Mo2SSe3, sheet, +0.75% biaxial strain in its plane / GGA-PBE / calculated band gap: 1.41 eV
trigonal TaSnSe4 (P-3m1, #164) / GGA-PBE / calculated band gap: 0.00 eV
orthorhombic BiSeBr (Pnma, #62), on the lattice of BiSeI / HSE06@PBE / calculated band gap: 2.05 eV; vs expt.: unstrained BiSeBr (Pnma): optical gap 1.54 eV (light polarised E perpendicular to c)
trigonal K2Sn2Si2O7 (P-3m1, #164) / HSE06@PBE / calculated band gap: 3.38 eV
SnPtSe4, isolated sheet, +1.2% uniaxial strain in its plane, at right angles to a shortest lattice vector / GGA-PBE / calculated band gap: 0.86 eV
hexagonal HfMn6Ge6 (P6/mmm, #191) / GGA-PBE / calculated band gap: 0.00 eV
SnSi3O8 (Cmmm), +2% biaxial strain in the (001) plane / GGA-PBE / calculated band gap: 2.86 eV
rhombohedral Bi2RuFeO6 (R3, #146), +3% uniaxial strain along [0001], other dimensions held / r²SCAN / calculated band gap: 0.00 eV
hexagonal InTe (P6_3/mmc, #194) / HSE / calculated band gap: 0.72 eV; vs expt.: InTe (P63/mmc): band gap 1.8 eV (film, 2 layers, scanning tunnelling spectroscopy)
SnSiS2Se2, sheet, +2.4% biaxial strain in its plane / HSE06@PBE / calculated band gap: 0.93 eV
tetragonal TiTa2Co9 (P4/mmm, #123) / GGA-PBE / calculated band gap: 0.00 eV
cubic BaSrTi2O6 (Fm-3m, #225), +3.38% shear strain between [001] and [110] / HSE03 / calculated band gap: 2.81 eV; vs expt.: Ba0.5Sr0.5TiO3 (alloy, Pm-3m): optical gap 3.2 eV (film, spin-coated at 8000 rpm on Si(100), annealed 850 C, reflectance Tauc plot)
monoclinic ZnTa2O6 (C2/m, #12) / GW (G0W0@PBEsol) / calculated band gap: 5.68 eV; vs expt.: ZnTa2O6 (Pbcn): band gap 4.36 eV
rock-salt CdTe (Fm-3m, #225), -1.5% uniaxial strain along [110] / revTPSS / calculated band gap: 0.00 eV; vs expt.: unstrained CdTe (F-43m): band gap 1.45 eV (298 K)
trigonal CdZnSSe (P3m1, #156) / LDA+U / calculated band gap: 0.47 eV; vs expt.: Cd0.5Zn0.5S0.5Se0.5 (wurtzite, P63mc): band gap 2.45 eV (film, 300 K, optical transmission)
orthorhombic TaTi2VSi4 (Pmmm, #47), -3.6% biaxial strain in the (001) plane, other dimensions held / GGA-PBE / calculated band gap: 0.00 eV
monoclinic Cu2CoSnSe4 (C2, #5) / HSE / calculated band gap: 0.86 eV
rhombohedral Li2HfWO6 (R3, #146), -4.5% uniaxial strain along [0001] / GGA-PBE / calculated band gap: 3.15 eV
tetragonal ZrWTe8 (P422, #89), +1.2% biaxial strain in the (001) plane / GGA-PBEsol / calculated band gap: 0.00 eV
tetragonal LaBiAl2O6 (P4_2/mcm, #132), at 16 GPa / PBE+D3 / calculated band gap: 3.10 eV
monoclinic In2Ga3Al3N8 (Pm, #6) / GGA-PBE / calculated band gap: 1.15 eV
rhombohedral K3NaCrCl6 (R-3m, #166), at 8 GPa / HSE (remark: doubtful: the run may have ended in a false, metastable or unconverged electronic or spin state) / calculated band gap: 0.00 eV
In3AlP2As2 (Pmm2), +3% biaxial strain in the (001) plane / GW (G0W0@PBE) / calculated band gap: 0.70 eV
PbIn2Te4, isolated sheet / GGA-PBEsol / calculated band gap: 0.00 eV
anatase HfO2 / PBE0+D3(BJ)-ATM / calculated band gap: 6.91 eV; vs expt.: HfO2 (monoclinic, P21/c): band gap 5.7 eV
cubic antiperovskite Ca3PbO / r²SCAN / calculated band gap: 0.20 eV
orthorhombic LiHS (Ama2, #40), +4.5% shear strain between [001] and [010] / GGA-PBEsol / calculated band gap: 3.24 eV
trigonal LiSbS2 (P3m1, #156) / WC / calculated band gap: 0.45 eV
Bi2FeAlO6 (R3), +1.5% biaxial strain in the (0001) plane, other dimensions held / GGA-PBE / calculated band gap: 0.95 eV
monoclinic W2Mo2Ru3Rh (Pm, #6), -2.4% uniaxial strain along [100] / GGA-PBEsol / calculated band gap: 0.00 eV
hexagonal ZnSe (P6_3mc, #186), on the lattice of ZnS / HSE06@PBE / calculated band gap: 2.93 eV; vs expt.: unstrained ZnSe (F-43m): band gap 2.69 eV (bulk, UV-Vis absorption)
tetragonal CoNi2Al2 (I4/mmm, #139) / r²SCAN / calculated band gap: 0.00 eV